Calculated properties

At the DFT-HSE06 level, an Ag5Al(0 1 0) slab (Cmmm, orthorhombic) (12.1 Å thick film) (remark: doubtful: it includes the strain energy of another functional's geometry) shows a surface energy of 0.89 J m⁻².
According to DFT-HSE06, an atomically thin sheet of INbO2 has an IP of 6.31 eV.
At the PBEsol+DMFT level, Ti2MnFe (Fm-3m) shows a largest persistent d-electron local moment in the paramagnet of 0.400 Bohr magnetons, a largest instantaneous d-shell magnetic moment of 1.908 Bohr magnetons and a quasiparticle mass renormalization of 1.387.
At the PET-MAD-S 1.6 (machine-learned potential) level, La6Te3SeS2 (C2/m) shows a bulk elastic modulus of 66 GPa.
According to DFT-HSE06, AlCo2Cu4 (Cm, monoclinic) (remark: doubtful) has a mean atomic volume of 12.4 Å^3/atom.
According to DFT-HSE06, an Au2Cu5Pd4(0 0 1) slab (C2/m, monoclinic) (11.6 Å thick film) has a workfunction of 4.56 eV.
At the PBEsol+DMFT level, a (001) film of CoCr2Te4 (about 12 Å thick (on the ordered crystal's own axes), with Se for the outermost Te) shows a largest persistent d-electron local moment in the paramagnet of 3.712 Bohr magnetons and a largest instantaneous d-shell magnetic moment of 3.896 Bohr magnetons.
According to PET-OMAD-S (machine-learned potential), V_Ti⁰ (next to 5 Nb and 5 Ti) in Nb2Ti3 (I4/mmm, tetragonal) (25-atom simulation cell, Nb-rich chemical potentials) has a defect formation energy of 1.63 eV.
At the DFT-r2SCAN level, CN5V2W4 (P3m1, trigonal) shows a unit-cell parameter a of 2.834 Å and a unit-cell edge length c of 16.76 Å.
According to DFT-HSE06, RbS2Sc (R-3m, rhombohedral) has a mean atomic volume of 24.3 Å^3/atom. When RbS2Sc (R-3m) is measured, the volume is 23.98 Å³/atom (293 K, diffraction).
According to MACE-MPA-0 (machine-learned potential), La_Ba (10-fold site) in BaIrO3 (barium iridium trioxide) (C2/c, monoclinic) (1 of 6 replaced) has an energy of substitution of -1.99 eV.
At the DFT-HSE06 level, Bi substituting for Sn (6-fold site) in AgIn3Sn2S8 (R3m) (1 in 4) shows a N(E) within ~0.4 eV of EF of 0.053 states/eV per atom.
According to DFT-HSE06, Cl_S in MnS (manganese monosulfide) (I-4m2, tetragonal) (1 of 16 replaced) has a theoretical widest band gap in the vicinity of the Fermi level of 2.726 eV and a theoretical HOMO-LUMO gap of 0.000 eV.
According to DFT-HSE06, Ti_Nb in ordered Ta2.5Nb0.5Rh (P-4m2, tetragonal) (1 of 4 replaced) has an energy of substitution of -0.29 eV.
According to DFT-HSE06, a Fe4Ge6Hf(0 0 1) slab (I-42m, tetragonal) (13.0 Å thick film) has an E_vac − E_CBM of 4.68 eV.
According to HSE12, As4GaIn5P2 (P3m1, trigonal) has a theoretical widest band gap in the vicinity of the Fermi level of 0.738 eV and a theoretical HOMO-LUMO gap of 0.738 eV.
At the DFT-HSE06 level, a (001) film of Au3Ag4 (about 12 Å thick) (remark: doubtful) shows a N(E) within ~0.2 eV of EF of 0.223 states/eV per atom.
At the DFT-r2SCAN level, the (010) surface of VPd11 (Cmmm) (17.4 Å film) shows a ⟨dNN⟩ of 2.681 Å, a separation of the film's two opposite outermost atomic planes of 15.53 Å and a minimum interatomic distance of 2.618 Å.
According to DFT-r2SCAN, a film with its surfaces parallel to the (100) planes of RhSrZn (thickness ≈ 9 Å, indices referred to the ordered cell, Cu substituted for the outermost Rh) (remark: doubtful) has a N(E) within ~0.2 eV of EF of 0.604 states/eV per atom.
At the DFT-HSE06 level, KScRu2O6 (Imm2) shows a magnetization M of 0.40 μ_B/atom.
According to DFT (LDA), an AgAu(11-20) slab (P-6m2, hexagonal) (8.6 Å thick film) (remark: doubtful: it includes the strain energy of another functional's geometry) has a surface energy of 1.38 J m⁻².
According to DFT-HSE06, the (11-20) surface of TaRuGe (P-6m2) (10.6 Å film) (remark: doubtful: it includes the strain energy of another functional's geometry) has a surface energy of 2.56 J m⁻².
According to DFT-r2SCAN, a Sn2TaTi3(10-10) slab (P-3m1, trigonal) (16.1 Å thick film) has a surface energy of 1.76 J m⁻².
According to DFT-PBEsol, Au2CuNi8 (C2/m, monoclinic) has a mean atomic volume of 11.7 Å^3/atom.